1. triclinic Pt2Pd4GeSi2 [P1], neutral silicon vacancy defect (site 2 of 2), supercell size: 27 atoms, reference: pure elements: DFT (r2SCAN) formation energy 2.68 eV
2. tetragonal Ni5InTe [P4/mmm], neutral antisite nickel on the tellurium sublattice, supercell size: 28 atoms, reference: pure elements: WC (remark: doubtful: it includes the strain energy of another functional's geometry) formation energy 1.64 eV
3. ScPd2Sn, (10-10) film, about 12 Å thick (on the ordered crystal's own axes), with Pt for the outermost Pd: DFT (PBEsol) mean distance to the nearest neighbour 2.654 Å, height between the outermost atoms 9.951 Å, distance from a replaced site to the nearest atom of the rest of the film 2.601 Å
4. tetragonal Ba2Rh [P4_2/mnm], (001)-oriented surface, d_slab = 11.4 Å: DFT (PBEsol) work function 2.39 eV
5. tetragonal CaCuSn [P4/nmm]: DFT (r2SCAN) density of states within about 0.4 eV of the Fermi level 0.455 states/eV per atom
6. alpha-cristobalite GeO2 [P4_12_12], lead substituting for germanium, sublattice concentration 1/8: hybrid DFT (HSE06) lattice constant a 5.149 Å, lattice constant c 7.407 Å, mean distance from the doped site to its 4 nearest neighbours 2.028 Å, change in volume per atom 4.847 %
7. SrZnGa [Imm2], (010) surface, 11.3 Å film: DFT (PBEsol) work function 3.87 eV
8. rhombohedral TaBSe [R-3m], 2D slab, 1-layer: r2SCAN+D3(BJ) formation energy -0.83 eV/atom
9. tetragonal BaGeP2 [I-42d]: SOGGA11 elastic constant C44 19.43 GPa, Poisson's ratio (Hill average) 0.281, longitudinal speed of sound in a polycrystal 4.109 km/s, transverse speed of sound in a polycrystal 2.267 km/s, elastic Debye temperature 255.0 K
10. orthorhombic Zn3Ga2Ge3N8 [Cmm2]: SG4 density of states within about 0.4 eV of the Fermi level 0.042 states/eV per atom
11. hexagonal Nb4ZnSnC2 [P-6m2], lithium substituting for zinc, sublattice concentration 1/4: HSE03 density of states within about 0.4 eV of the Fermi level 0.414 states/eV per atom
12. NiAl2O4 [I41/amd], Cr substituting for Al, 1 in 8: DFT (PBEsol) (remark: doubtful) largest spin moment on one atom 2.485 μB
13. tetragonal BaMn2Sn2 [I4/mmm], neutral antisite tin on the manganese sublattice, supercell size: 25 atoms, reference: pure elements: PET-OMat-S (machine-learned potential) formation energy -0.14 eV
14. TiSiC2 [P63mc]: DFT (r2SCAN) lattice constant a 3.183 Å, lattice constant c 10.68 Å
15. monoclinic SrLa2SnO6 [P2_1/c], (001)-oriented surface, d_slab = 6.0 Å: hybrid DFT (HSE06) surface energy 0.80 J/m2
16. tetragonal In4GaAs5 [I-4m2], (100)-oriented surface, d_slab = 8.5 Å: HISS computed band gap 1.70 eV; vs measured: In0.8Ga0.2As (alloy, zinc blende, F-43m): band gap 0.52 eV (film, 300 K, photoluminescence)
17. tetragonal KMoPO5Cl [P4/nmm], (100)-oriented surface, d_slab = 6.4 Å: r2SCAN+SOC net magnetic moment 0.11 μB/atom
18. monoclinic Cd2MnSbO6 [C2/m], copper substituting for cadmium, sublattice concentration 1/8: DFT (PBEsol) (remark: not the ground state) substitution energy 2.00 eV
19. tetragonal La2PdGa [P4/mmm], (110)-oriented surface, d_slab = 5.1 Å: PET-OMat-S (machine-learned potential) surface energy 0.64 J/m2
20. monoclinic Ti8GaC4 [C2/m]: DFT (PBEsol) (remark: doubtful: it relaxed to a cell whose proportions differ from the given one's by over 8%) density of states within about 0.4 eV of the Fermi level 0.603 states/eV per atom
21. tetragonal LaVO4 [I41/amd], H substituting for O, 12.5% H: DFT (PBEsol) net spin moment of the cell 1 μB, largest spin moment on one atom 0.647 μB
22. tetragonal La14AlSn [P4/mmm], neutral helium in an interstitial position, 32-atom simulation cell: r2SCAN+SOC density of states within about 0.4 eV of the Fermi level 1.232 states/eV per atom
23. SrCaCuGe2Si [Fmmm], Ti substituting for Ca, 1 in 4: DFT (r2SCAN) (remark: doubtful: two programs disagree under PBEsol) net spin moment of the cell 1.853 μB, largest spin moment on one atom 1.589 μB
24. γ′-Fe3NiN: DFT (PBEsol) lattice constant a 3.700 Å; vs measured: a = 3.79 Å (cubic, 293 K)
25. CaPt2AlGe [P4/nmm]: N12 density of states within about 0.4 eV of the Fermi level 0.529 states/eV per atom
26. AuGa5Te8 [C2], neutral Ga vacancy (site 4 of 4), 56-atom cell, from the pure elements: hybrid DFT (HSE06) (remark: doubtful: it includes the strain energy of another functional's geometry) formation energy 2.43 eV
27. orthorhombic GeSi3 [Pmmn], (001)-oriented surface, H-passivated thin film, t = 21.9 Å: hybrid DFT (HSE06) computed smallest direct gap 1.342 eV
28. Zr5In3 [P63/mcm], neutral Zr interstitial, 32-atom cell: rMS-RPBEl density of states within about 0.4 eV of the Fermi level 0.994 states/eV per atom
29. hexagonal YH3O3, (0001)-oriented surface, d_slab = 3.5 Å: HSE12s computed band gap 6.33 eV
30. monoclinic Li2Al2SeS3 [C2]: PET-MAD-S 1.6 (machine-learned potential) transverse speed of sound in a polycrystal 3.112 km/s, elastic Debye temperature 376.1 K
31. rhombohedral RbNa2Au3Bi2 [R-3m], neutral sodium vacancy defect, supercell size: 32 atoms, reference: pure elements: LAK (remark: doubtful: it includes the strain energy of another functional's geometry) formation energy 0.85 eV
32. triclinic Y3PtGa3 [P-1], zinc substituting for gallium (next to 1 Ga and 3 Pt), sublattice concentration 1/12: r2SCAN+SOC density of states within about 0.4 eV of the Fermi level 0.598 states/eV per atom